Formula  Symmetry  experiment  Functional  Result
orthorhombic Sm$_{2}$Co$_{3}$Ge$_{5}$  Ibam, No. 72  -  r2SCAN  E$_{form}$ -0.55 eV per atom
UNa₂KBr₆  R3  -  r2SCAN+U  volume 34.5 Å^3/atom
C₄H₆AgN₃  I4̄2d  volume 10.36 Å³/atom (291 K, diffraction)  r2SCAN+rVV10  volume 9.7 Å^3/atom
cubic TaFe$_{5}$  F$\bar{4}$3m, No. 216  -  r2SCAN  V$_{zz}$(Ta) 0.00 ×10²¹ V/m²
cubic MoFe$_{4}$Cu  F$\bar{4}$3m, No. 216  -  r2SCAN  volume 12.2 Å^3/atom
triclinic C$_{13}$H$_{14}$CuN$_{4}$O$_{2}$S  P$\bar{1}$, No. 2  -  r2SCAN+rVV10  formation energy relative to the convex hull 237 meV atom⁻¹; cohesion energy 4.83 eV per atom; volumetric mass density 1.74 g/cm3
orthorhombic CuMnSbS$_{4}$  Imma, No. 74  -  r2SCAN  shortest Cu–S bond length 2.28 Å; shortest Mn–S bond length 2.47 Å; shortest Sb–S bond length 2.59 Å
rhombohedral CaTi$_{4}$(AsO$_{4}$)$_{6}$  R$\bar{3}$, No. 148  -  r2SCAN  electron eff. mass (ab plane) 7.3 m_e; electron mass parallel to the c-axis 35 m_e
trigonal W$_{2}$MoSe$_{4}$S$_{2}$  P3m1, No. 156  -  r2SCAN shifted to the HSE06 gap+SOC  calculated absorption onset energy minus bandgap 0.76 eV; direct absorption onset at α = 10 μm⁻¹ 2.17 eV; α$_{direct}$ at λ = 589 nm 7.9 per μm; theoretical maximum power conversion efficiency of a 0.5 μm thick solar cell from direct absorption 13.6 %
Cd6FeO8  I4/mmm  -  r2SCAN+U  Curie temperature 12 K; mean-field transition temperature T$_{MF}$ 17 K; Θ$_{CW}$ 17 K; total magnon bandwidth W$_{mag}$ 5.6 meV; spin-wave stiffness constant D 11 meV Å²; A$_{ex}$ 0.09 pJ/m
cubic Y$_{6}$Mg$_{23}$Zn  Fm$\bar{3}$m, No. 225  -  r2SCAN  mean Bader basin volume V$_{Bader}$ of Y 21.6 Å³; mean Bader basin volume V$_{Bader}$ of Mg 24.7 Å³; mean Bader basin volume V$_{Bader}$ of Zn 36.0 Å³
trigonal RbInSnBr$_{6}$  P312, No. 149  -  r2SCAN+rVV10  V$_{zz}$(Rb) -0.75 ×10²¹ V/m²; η$_{Q}$(Rb) 0.00; absolute value of eQV_zz/h at the rubidium nucleus 2.41 MHz; max. NQR freq. (Rb) 1.20 MHz; V$_{zz}$(In) -0.55 ×10²¹ V/m²; η$_{Q}$(In) 0.00
orthorhombic La$_{3}$HfN$_{4}$  Pmn2$_{1}$, No. 31  -  r2SCAN  g(E$_{F}$) 0.20 per eV per atom
trigonal BaPtOsO$_{6}$  P312, No. 149  -  r2SCAN  N(E$_{F}$) including spin-orbit coupling 0.19 per eV per atom
Ba2Pd5Pt5  Pmmm  -  r2SCAN  N(E$_{F}$) including spin-orbit coupling 0.66 per eV per atom
La4Bi2PS  Imma  -  r2SCAN+rVV10  bulk resistivity times mean free path along the axis where the product is largest 37.5 ×10⁻¹⁶ Ω m²
orthorhombic CaZn$_{2}$Al$_{5}$  Immm, No. 71  -  r2SCAN  shear modulus μ 33.6 GPa; Young's modulus E 87.2 GPa; Poisson coefficient 0.30; volumetric mass density 3.47 g/cm3; bulk modulus of elasticity 69.2 GPa; universal anisotropy index A^U 0.34
orthorhombic Ti$_{4}$Mn$_{3}$Ru  Pmmm, No. 47  -  r2SCAN  single-crystal elastic constant C11 229 GPa; single-crystal elastic constant C12 47.9 GPa; single-crystal elastic constant C13 34.7 GPa; single-crystal elastic constant C22 211 GPa; single-crystal elastic constant C23 83.6 GPa; single-crystal elastic constant C33 211 GPa
Rb3Y3PuS8  R-3m  -  r2SCAN+rVV10 shifted to the HSE06 gap  n$_{o}$(589 nm) 2.40; index of refraction for c-polarized light (589 nm) 2.09
tetragonal CoAl$_{5}$  I4/mcm, No. 140  -  r2SCAN  shear modulus μ 56.8 GPa; Young's modulus E 145 GPa; Poisson coefficient 0.28; volumetric mass density 3.51 g/cm3; bulk modulus of elasticity 108 GPa; universal anisotropy index A^U 0.31
orthorhombic Y$_{2}$Pd$_{4}$Al$_{3}$  Cmce, No. 64  -  r2SCAN  electron occupation of the 4d subshell per yttrium atom 1.9; occupied Y 4d band center relative to the Fermi level -2.61 eV; electron occupation of the 4d subshell per palladium atom 9.3; occupied Pd 4d band center relative to the Fermi level -3.75 eV; electron occupation of the 3p subshell per aluminum atom 2.3; occupied Al 3p band center relative to the Fermi level -3.12 eV
orthorhombic PtAu$_{2}$Al$_{6}$  Immm, No. 71  -  r2SCAN  shear modulus μ 43.1 GPa; Young's modulus E 116 GPa; Poisson coefficient 0.34; volumetric mass density 7.78 g/cm3; bulk modulus of elasticity 124 GPa; universal anisotropy index A^U 0.32
monoclinic Rb$_{3}$SmY$_{2}$S$_{6}$  C2/m, No. 12  -  r2SCAN+rVV10 shifted to the HSE06 gap  refractive index at 589 nm normal to the ab plane 2.17; n$_{a}$(589 nm) 2.27; refractive index n along [010] at λ = 589 nm 2.28
monoclinic AgC$_{3}$O$_{5}$N$_{5}$  P2$_{1}$/c, No. 14  -  r2SCAN  mean Bader basin volume V$_{Bader}$ of Ag 20.3 Å³; mean Bader basin volume V$_{Bader}$ of C 7.7 Å³; mean Bader basin volume V$_{Bader}$ of O 14.5 Å³; mean Bader basin volume V$_{Bader}$ of N 11.3 Å³
orthorhombic La$_{8}$AgAl$_{2}$  Immm, No. 71  -  r2SCAN  absorptive part of the interband relative permittivity at 0.5 eV 96; absorptive part of the interband relative permittivity at 0.75 eV 61; absorptive part of the interband relative permittivity at 1 eV 49; absorptive part of the interband relative permittivity at 1.25 eV 42; absorptive part of the interband relative permittivity at 1.5 eV 37; absorptive part of the interband relative permittivity at 2 eV 23
V2CrFe  P4/mmm  -  r2SCAN  CIE 1976 lightness 78; a* value 0.00; CIELAB b* -2; chroma (C*$_{ab}$) 2
tetragonal CaSn$_{2}$S$_{3}$  I4/mmm, No. 139  -  r2SCAN shifted to the HSE06 gap  refractive index extrapolated to infinite wavelength 4.08; ion-clamped dielectric constant 16.7; n(589 nm) 4.45; Δn(λ → ∞) 0.997; 589 nm birefringence 0.500; direct absorption onset at α = 1 μm⁻¹ 0.57 eV
tetragonal Ca$_{2}$Zn$_{4}$Ga$_{3}$Ge  P$\bar{4}$m2, No. 115  -  r2SCAN  Drude plasma frequency 5.52 eV; root mean square (RMS) electron velocity on the Fermi surface 8.24 ×10⁵ m/s; product of resistivity and mean free path 14.0 ×10⁻¹⁶ Ω m²; lowest plasma frequency ω$_{p}$ 4.32 eV; maximum plasma frequency 6.03 eV; ρλ product along the best axis 12.0 ×10⁻¹⁶ Ω m²
triclinic C$_{22}$H$_{30}$O$_{4}$S$_{2}$Si$_{2}$  P$\bar{1}$, No. 2  -  r2SCAN+rVV10  shear modulus μ 5.2 GPa; Young's modulus E 13.6 GPa; Poisson coefficient 0.31; volumetric mass density 1.35 g/cm3; bulk modulus of elasticity 9.7 GPa; universal anisotropy index A^U 2.6
V2O3(OH)  Pm  -  r2SCAN+U  hole effective mass along b 3.4 m_e; m$_{h}$* (5° from c*) 5.9 m_e; hole eff. mass (5° from a) 6.1 m_e
rhombohedral AcSI  R$\bar{3}$m, No. 166  -  r2SCAN+rVV10  electron eff. mass (ab plane) 0.90 m_e; electron mass parallel to the c-axis 19 m_e
RbYHgBr6  P-31c  -  r2SCAN+rVV10  ⟨q$_{Bader}$⟩(Rb) 0.86 e; ⟨q$_{Bader}$⟩(Y) 2.10 e; ⟨q$_{Bader}$⟩(Hg) 0.80 e; ⟨q$_{Bader}$⟩(Br) -0.63 e